| Compound | Space group | Case | Functional | Remark | Result | expt. |
|---|---|---|---|---|---|---|
| barium zirconium sulfide (BaZrS3) | P3m1 | (11-20) slab, film 6.7 angstroms in thickness | DFT (PBEsol) | - | γ_surf 0.2 J/m² | - |
| Al2B3P5 | Cm | (0 1 0) slab, film 5.1 angstroms in thickness | DFT (LDA) | doubtful: it includes the strain energy of another functional's geometry | γ_surf 1.3 J/m² | - |
| cupric oxide (CuO) | P6_3mc | (10-10) slab, film 5.3 angstroms in thickness | DFT (PBEsol) | - | work function Φ 5.7 eV | CuO (C2/c): work function 5.34 eV (photoemission) |
| GeSb2Se4 | R3m | neutral Se_Ge defect, relative to the pure elements, supercell of 28 atoms | optB88-vdW | doubtful: it includes the strain energy of another functional's geometry | E_f 1.4 eV | - |
| Mg6P3BrCl2 | R32 | - | PBE0@PBE | - | calculated bandgap 2.6 eV | - |
| RuIrO4 | P-421m | (100) surface, 6.7 Å film | MACE-MPA-0 (machine-learned potential) | - | γ_surf 1.6 J/m² | - |
| BiSc3Se2S4 | - | sheet | DFT (LDA) | - | calculated bandgap 1.6 eV | - |
| TiNbO4 | Pmma | Zr_Ti defect, 1/4 substitution | DFT (r2SCAN) | - | average DOS within approximately ±0.4 eV of the Fermi level 0.569 states/eV per atom | - |
| ordered AlP0.5As0.5 | R3m | neutral P_As defect, biaxial ε∥ = +4.5% in (0001) ({111} in cubic indices), 28 atoms/cell, μi from the pure elements | DFT (PBEsol) | - | E_f -0.2 eV | - |
| rock-salt YSe | Fm-3m | - | DFT (LDA) | - | average DOS within approximately ±0.4 eV of the Fermi level 0.520 states/eV per atom | - |
| InAl2AsSb2 | Cm | - | DFT (r2SCAN) | - | minimum interatomic distance 2.465 angstrom | - |
| Fe2Mn | P-3m1 | - | DFT (PBEsol) | not the ground state; doubtful | average DOS within approximately ±0.4 eV of the Fermi level 1.469 states/eV per atom; spin polarization ratio near the Fermi energy -6.02 %; highest spin magnetic moment among all atomic sites 0.846 μ_B | - |
| ordered In0.5Ga0.5S | R3m | - | DFT (LDA) | - | volume 23 Å3/atom | - |
| Pb3Se2Te | Immm | - | DFT (PBE) | - | volume 32 Å3/atom | - |
| AlGaMgO4 | R3m | neutral Li_i defect, relative to the pure elements, supercell of 28 atoms | DFT (LDA) | doubtful: it includes the strain energy of another functional's geometry | E_f 1.0 eV | - |
| Ba3P4 | Fdd2 | (0 1 0) slab, film 9.2 angstroms in thickness | DFT (PBE) | - | γ_surf 0.4 J/m² | - |
| Pt2Ga3 | - | (0001) slab, roughly 10 Å in thickness, outermost Ga sites occupied by In | DFT (PBE) | - | calculated bandgap 0.0 eV | - |
| Th2Cu | I4/mcm | - | DFT (r2SCAN) | - | volume 25 Å3/atom | volume 26.00 Å³/atom (diffraction) |
| ZnSnSb2 | R3m | (11-20) surface, 4.4 Å film | DFT (LDA) | - | ionization potential (IP) 4.9 eV | - |
| ZrSn4S10 | P-3m1 | neutral Sn_i defect, 45-atom supercell | DFT (LDA) | - | highest spin magnetic moment among all atomic sites 0.000 μ_B | - |
| TiTa2NbO8 | Imm2 | (0 1 0) slab, film 10.3 angstroms in thickness | DFT (PBEsol) | - | γ_surf 0.8 J/m² | - |
| WSSe | C2/m | isolated sheet, 2-layer | HSE06@PBE | - | ionization potential (IP) 5.3 eV | - |
| Ta3CN2 | Amm2 | (0 1 0) slab, film 9.2 angstroms in thickness | DFT (LDA) | - | average DOS within approximately ±0.2 eV of the Fermi level 0.508 states/eV per atom | - |
| GeBi2Se2Te2 | R3m | isolated sheet, layer number N = 1 | r2SCAN+rVV10 | doubtful | ionization potential (IP) 4.6 eV | - |